MnCuSbO4 (Imma, no. 74)
functional: r2SCAN+U
volume per atom: 12.5 Å3/atom

WY2BaTe6 (P-1, no. 2)
functional: r²SCAN
volume per atom: 36.5 Å3/atom

AlAuCaO4 (P2_12_12_1, no. 19)
functional: r²SCAN
volume per atom: 13.0 Å3/atom

Sr2MgO6S (P2_1, no. 4)
functional: r²SCAN
volume per atom: 13.8 Å3/atom

CoFe2Mn2 (R3m, no. 160)
functional: r²SCAN
volume per atom: 12.1 Å3/atom

CrZn2S4 (C2/m, no. 12)
functional: r2SCAN+rVV10
volume per atom: 18.9 Å3/atom

IrTiF5 (P-3m1, no. 164)
functional: r2SCAN+U
volume per atom: 16.6 Å3/atom

TaZr8N9 (I4/mmm, no. 139)
functional: r²SCAN
volume per atom: 11.9 Å3/atom

HfMn2Te4 (P2/m, no. 10)
functional: r2SCAN+rVV10
volume per atom: 26.9 Å3/atom

Ag2TeO2 (P-1)
functional: r2SCAN+rVV10
volume per atom: 16.5 Å3/atom

Sc2Rh3Ga9 (C2/c)
functional: r²SCAN
volume per atom: 15.8 Å3/atom

Au3V2P3 (C2/m, no. 12)
functional: r2SCAN+rVV10
volume per atom: 15.1 Å3/atom

Mn2Si (Fm-3m, no. 225)
functional: r²SCAN
volume per atom: 16.5 Å3/atom

AlCu3O6 (Pmmn, no. 59)
functional: r²SCAN
volume per atom: 9.7 Å3/atom

BiAl5P4 (I-4, no. 82)
functional: r2SCAN+rVV10
volume per atom: 22.2 Å3/atom

R-niobium pentoxide (C2/m, no. 12), no spin
functional: r²SCAN
volume per atom: 14.0 Å3/atom
measured: Nb2O5 (C2/m): volume = 14.64 Å³/atom (diffraction)

AlRu3Sb4 (P2/m, no. 10)
functional: r2SCAN+rVV10
volume per atom: 19.2 Å3/atom

Li3Te2 (P4/nmm, no. 129)
functional: r²SCAN
volume per atom: 23.7 Å3/atom

WYBa3As5 (P-1, no. 2)
functional: r²SCAN
volume per atom: 32.4 Å3/atom

GeSi2P4 (P-42m, no. 111)
functional: r2SCAN+rVV10
volume per atom: 19.1 Å3/atom

SnPd2 (Pnma, no. 62)
functional: r²SCAN
volume per atom: 16.8 Å3/atom

BiFeZr (F-43m, no. 216)
functional: r²SCAN
volume per atom: 20.9 Å3/atom

Na2CdZnBr4 (I-42m)
functional: r²SCAN
volume per atom: 34.0 Å3/atom

TiCoZnSb2 (R3m)
functional: r2SCAN+rVV10
volume per atom: 21.2 Å3/atom